{"compound": "orthorhombic Cu2GeSe3", "space_group": "Imm2", "system": "(010) surface, 5.9 Å film", "lab value": "bulk Cu2GeSe3 (Imm2): band gap 0.78 eV", "method": "r²SCAN", "computed electronic band gap [eV]": 0.00}